half-Heusler titanium nickel tin (F-43m, no. 216) by PBEsol, at 300 K with vibrations, on the crystal relaxed again in that → volume per atom 17.0 Å^3/atom [observed: volume = 17.47 Å³/atom (diffraction)]
coloradoite (mercury telluride) by vdW-DF-cx → volume per atom 34.9 Å^3/atom [observed: volume = 33.85 Å³/atom (diffraction)]
Mn3Ta2O8 (I41/a) by DFT (r2SCAN) → volume per atom 11.9 Å^3/atom [observed: volume = 11.81 Å³/atom (100 K, diffraction)]
half-Heusler MnIrSn by vdW-DF3-opt2 → volume per atom 18.9 Å^3/atom [observed: volume = 19.69 Å³/atom (diffraction)]
BaV2O5(SeO3) (Pnma, no. 62) by vdW-DF-cx → volume per atom 13.9 Å^3/atom [observed: volume = 14.02 Å³/atom (296 K, diffraction)]
CuP2 (copper diphosphide) (P2_1/c, no. 14) by DFT (r2SCAN) → volume per atom 16.0 Å^3/atom [observed: volume = 16.14 Å³/atom (diffraction)]
zero-dimensional perovskite tetracesium lead hexabromide (R-3c, no. 167) by vdW-DF2 → volume per atom 45.8 Å^3/atom [observed: volume = 42.74 Å³/atom (293 K, diffraction)]
GaCl3 (gallium trichloride) (C2/m, no. 12) by B3LYP (remark: it relaxed far from the starting structure) → volume per atom 92.4 Å^3/atom [observed: volume = 29.31 Å³/atom (diffraction)]
hexagonal tantalum diboride by vdW-DF3-opt2 → volume per atom 9.1 Å^3/atom [observed: volume = 8.90 Å³/atom (diffraction)]
HoNiSb (F-43m, no. 216) by r²SCAN0 → volume per atom 20.4 Å^3/atom [observed: volume = 20.46 Å³/atom (diffraction)]
1:2 ordered perovskite barium magnesium tantalate by MS2 → volume per atom 13.6 Å^3/atom [observed: volume = 13.65 Å³/atom (diffraction)]
perovskite praseodymium scandate by DFT-PBE → volume per atom 13.4 Å^3/atom [observed: volume = 13.01 Å³/atom (298 K, diffraction)]